First-principles data

crystal & symmetry & system & functional & mean atomic volume [Å³/atom] & lab value \\
\hline
HgAs2 & P-3m1 & - & GGA-PBEsol & 22.3 & - \\
corundum-type In2O3 & R-3c & -1.5% biaxial strain in the (11-20) plane & DFT-LDA & 12.4 & unstrained In2O3 (R-3c): volume 12.61 Å³/atom (diffraction) \\
NdCu2Ge2 & I4/mmm, no. 139 & - & GGA-PBEsol & 17.0 & - \\
Pb7ZnTe8 & Pmmm, no. 47 & - & r²SCAN & 33.5 & - \\